Fe2BaN2 [C2/c, No. 15] by DFT-r2SCAN → ΔH_f -0.51 eV atom⁻¹
V2Al2PtTe7 [P-3m1, No. 164] by r²SCAN+rVV10 → density 6.16 g/cm^3, energy above the convex hull of competing phases 84 meV atom⁻¹, cohesive energy E_c 3.91 eV atom⁻¹
1T-platinum disulphide by HSE06, on the structure from r²SCAN+rVV10 → high-frequency dielectric constant (HSE06) 12.91
Mg2Ga2Sb2TeSe [Pm], (21-2) surface by r²SCAN+rVV10 → γ_surf 0.58 J m-2
Pd3PbO8 [Pm, No. 6] by DFT-HSE06 → theoretical E_g (direct) 1.94 eV
OsNbSb [F-43m, No. 216], (1 1 0) slab by DFT-r2SCAN → γ_surf 2.07 J m-2
RhNa9Si6O18 [Pc, No. 7] by r²SCAN+rVV10 → G 59 GPa, Young's modulus of elasticity 149 GPa
Ag2Zn2GeSiTe6 [P21] by DFT-r2SCAN → mean atomic volume 31.2 Å3/atom
iridium diphosphide [P21/c, No. 14] by evGW0 → theoretical band gap E_g 1.24 eV [expt.: optical gap 1.1 eV (300 K, direct)]
Hf2YCsTe6 [Cmc21, No. 36], temperature: 900, bands: hse06, carriers: holes, doping: 19 by r²SCAN's bands fitted to HSE06's (with spin-orbit coupling) → bandgap of the input band structure (HSE06 with SOC) 0.62 eV
BiSnNa2 [P4/mmm, No. 123] by r²SCAN+rVV10 → reflectance difference between polarizations at 1550 nm 33 points
CdCaO2 [Fd-3m, No. 227], temperature: 600, bands: hse06, doping: 21 by Boltzmann transport with scattering in proportion to the density of states (r²SCAN's bands fitted to HSE06's, with spin-orbit coupling) → thermoelectric power for 10²¹ holes/cm³ at 600 K assuming a relaxation time inversely proportional to the density of states 187 μV K⁻¹
W2Ta2Ba3Rb2O15 [P-3m1, No. 164] by DFT-r2SCAN → net magnetization 0.00 μB/atom
InTbF4 [P3m1, No. 156] by DFT-r2SCAN → clamped-ion permittivity ε_∞ computed with the r2SCAN functional 3.24
WB2S4 [P3m1, No. 156] by r²SCAN+rVV10 → bulk modulus B_0 60 GPa
Al2CuCsTe4 [Ama2, No. 40] by r²SCAN+rVV10 → net magnetization 0.00 μB/atom
Ga2PbO5 [P21/c, No. 14] by DFT-HSE06 → net magnetization 0.00 μB/atom
Ti7GaC8 [Fm-3m] by DFT-r2SCAN → net magnetization 0.00 μB/atom
Na3LiMg4Al2(PO4)6 [C2] by DFT-r2SCAN → ε_∞ 2.70, lowest optical phonon frequency 74 cm^-1, ω_max(Γ) with LO–TO splitting 1181 cm^-1, Pekar factor 1/ε_∞ − 1/ε_0 0.298
Cu5Ga3Al2Se9S [C2] by DFT-r2SCAN → mean atomic volume 21.4 Å3/atom
GeTe [Cmc21] by r²SCAN+D4 → density 4.88 g/cm^3, energy above the convex hull of competing phases 134 meV atom⁻¹ [expt.: GeTe (R3m): density 6.19 g/cm³ (298 K)]
YAl2(BO3)2(OH)3 [P3] by r²SCAN+rVV10 → ΔH_f -2.61 eV atom⁻¹
double perovskite MoZnBa2O6 by r²SCAN+U → bulk modulus B_0 141 GPa
Re6Cu3LiTe3Se6S2 [R-3c, No. 167] by DFT-r2SCAN → bulk modulus B_0 41 GPa
body-centered tetragonal zinc monoxide by r²SCAN+rVV10 → bulk modulus B_0 140 GPa [expt.: ZnO (P63mc): bulk modulus 144.7 GPa (optical interferometry)]
zirconium(III) nitride [P63/mmc, No. 194], spin-restricted by DFT-r2SCAN → theoretical band gap E_g 0.00 eV [expt.: ZrN (Fm-3m): band gap 0 eV (a metal, no gap)]
BeRbP [Pnma, No. 62] by DFT-HSE06 → theoretical band gap E_g 2.78 eV
SiC3 [P63mc, No. 186] by r²SCAN, for one domain at 0 K → magnitude of the longitudinal piezoelectric coefficient d_33 along c 0.2 pC/N
Dy6WO12 [P21/c], temperature: 300 by Boltzmann equation in r²SCAN → average frequency-normalised phonon broadening at 300 K at the r2SCAN level 5.8 %, off-diagonal share of the lattice thermal conductivity at 300 K from r2SCAN Boltzmann transport 71.71 %
Li2NaK3P18 [P1, No. 1], temperature: 300 by Boltzmann equation in PET-MAD, on a structure that the potential relaxed and DFT didn't → coherence (tunnelling) conductivity normalised to total κ_L at 300 K (BTE, MLIP force constants) 49.96 %, relative contribution of four-phonon processes to the scattering of heat-carrying modes at 300 K, from the Boltzmann transport equation with a machine-learned potential 17.1 %, mean free path above which phonons carry half of the heat at 300 K (Boltzmann transport, machine-learned potential) 6.9 nm, MLIP lattice thermal conductivity in the a direction at 300 K from the phonon BTE 0.32 W m-1 K-1, lattice thermal conductivity κ_b at 300 K from BTE calculations with an ML potential 0.31 W m-1 K-1, c-axis κ_lat at 300 K from Boltzmann transport with a machine-learned force field 0.29 W m-1 K-1
lead niobate [P-31c, No. 163] by DFT-r2SCAN → net magnetization 0.00 μB/atom
antiperovskite Mg3PN, (2 1 0) slab by DFT-r2SCAN → γ_surf 1.42 J m-2